crystal & symmetry & case & theory & remark & result & experiment \\
\hline
orthorhombic AuLa$_4$LiO$_8$ & Cmmm, orthorhombic & [001] axis strained uniaxially by +4.5% & PBEsol & - & calculated bandgap energy 1.70 eV & - \\
monoclinic NiPd$_2$PtSi$_4$ & Pm, monoclinic & at 1.5 GPa & PBEsol & - & density of states within about 0.2 eV of the Fermi energy 0.261 states/eV per atom & - \\
tetragonal AgScCs$_2$Cl$_6$ & P4/mmm, tetragonal & ordered, space group P4/mmm, 67% unlike pairs & vdW-DF-C09 & - & volume 27.0 Å³ per atom & - \\
PbF2 & Fm-3m & - & PET-OMAD-S (machine-learned potential) & - & volume 17.1 Å³ per atom & volume = 18.02 Å³/atom (diffraction) \\
orthorhombic CuPd$_3$ & Cmmm, orthorhombic & +1.6% (001) biaxial strain, out-of-plane dimension fixed & PW91 & - & density of states within about 0.2 eV of the Fermi energy 1.117 states/eV per atom; average electron speed at the Fermi level 3.310 10⁵ m/s & - \\
cubic ordered Al$_{0.75}$Ga$_{0.25}$As & P$\bar{4}$3m, cubic & -0.75% biaxial strain parallel to (111) & MACE-MPA-0 (machine-learned potential) & - & volume 23.2 Å³ per atom & - \\
Pb2ZrTiO6 & Amm2 & -2% uniaxial strain along [010] & PBE & - & strain energy per atom 1.355 meV per atom; uniaxial stress σ (positive in tension) -1.655 GPa & - \\
orthorhombic NbTiSi$_4$ & F222, orthorhombic & - & PBEsol & - & volume 14.1 Å³ per atom & - \\
zinc monoselenide (ZnSe) & - & [111] axis strained uniaxially by +2% & PBEsol & doubtful & low-frequency dielectric constant 10.5 & unstrained ZnSe (F-43m): static permittivity = 9.2 (300 K) \\
GeSb$_2$S$_4$ & - & two-dimensional (2D) nanosheet, uniaxial strain ε$_{yy}$ = -1.2%, y in-plane and ⊥ shortest lattice vector & HSE06 & doubtful & electron affinity 4.76 eV & - \\
hexagonal lanthanum tribromide & P6$_3$/m, hexagonal & - & PET-MAD-S 1.6 (machine-learned potential) & - & volume 31.5 Å³ per atom & volume = 30.98 Å³/atom (diffraction) \\
tetragonal NbCrN$_2$ & P4/mmm, tetragonal & +1.6% uniaxial deformation along [001], cell otherwise fixed & PBEsol & - & density of states within about 0.2 eV of the Fermi energy 0.465 states/eV per atom; average electron speed at the Fermi level 5.858 10⁵ m/s; near-E$_F$ spin polarization 6.83 %; largest single-site spin moment (m$_{max}$) 2.180 μB; strain energy per atom 5.082 meV per atom; uniaxial stress σ (positive in tension) 9.966 GPa & - \\
Ba2LaNbO6 & C2/m & -2.4% biaxial strain in the (010) plane & r2SCAN & - & unit-cell edge length a 10.27 angstrom; lattice parameter b 6.225 angstrom; c-axis length 6.023 angstrom; ρ 6.350 g/cm^3; mean nearest-neighbour distance 2.149 angstrom; d$_{min}$(La–first shell) 2.328 angstrom & - \\
zinc blende Sn$_{0.5}$Ge$_{0.5}$ & - & - & PBE & without LO-TO splitting & top zone-centre optical mode 219 cm^-1 & - \\
monoclinic manganous chloride (MnCl$_2$) & C2/m, monoclinic & - & r2SCAN & - & largest single-site spin moment (m$_{max}$) 4.413 μB & - \\
triclinic ordered ZrBr$_{1.5}$Cl$_{2.5}$ & P1, triclinic & +2% (001) biaxial strain, out-of-plane dimension fixed & HSE06 & - & calculated min. direct gap 4.297 eV & - \\